Calculated properties

monoclinic Mn<sub>2</sub>Fe<sub>2</sub>Pt<sub>3</sub> (space group Cm) (on the lattice of Mn2Fe2Co3) was studied in PBEsol, where its computed band gap equals 0.00 eV. Within HSE06@PBE, monoclinic ordered Ga<sub>0.5</sub>Al<sub>0.5</sub>N (space group Cm) (+0.75% biaxial strain in the (100) plane) is found to have a computed band gap of 4.13 eV. Within HSE06, monoclinic InZnBi (space group Cm) is found to have a computed band gap of 0.00 eV. tetragonal MgCd<sub>2</sub>ZnTe<sub>4</sub> (space group P-42m) was studied in AM05, where its computed band gap equals 1.31 eV. Ga4TeS3 (space group Pm) (+2.25% shear strain between [100] and [010]) was studied in rev-vdW-DF2, where its computed band gap equals 0.86 eV. monoclinic Ba<sub>2</sub>Ca<sub>2</sub>Hg<sub>4</sub>BiSb<sub>3</sub> (space group Cm) (on the lattice of Ba2Ca2Au4BiSb3) was studied in HSE06, where its computed band gap equals 0.00 eV. Within HSE06, cubic VWMoMn (space group F-43m) is found to have a computed band gap of 0.00 eV. Cs3RbS2 (space group P-4m2) was studied in r2SCAN+rVV10, where its computed band gap equals 2.14 eV. rhombohedral CsKInBi (space group R3m) was studied in HSE06, where its computed band gap equals 0.60 eV. Within HSE06, WSe2 (space group P-3m1) (at 8 GPa) is found to have a computed band gap of 0.00 eV. In experiments on WSe2 (P63/mmc) at ambient pressure, the band gap is 1.35 eV (295 K, optical absorption and photoresponse). CrB-type zirconium monosilicide (+2.25% uniaxial strain along [100]) was studied in HISS, where its computed band gap equals 0.00 eV. In the lab, unstrained ZrSi (phase not stated) shows a band gap of 0 eV (metallic, no gap). Within r2SCAN, cubic VWMnGe (space group F-43m) (remark: not the ground state; doubtful) is found to have a computed band gap of 0.00 eV.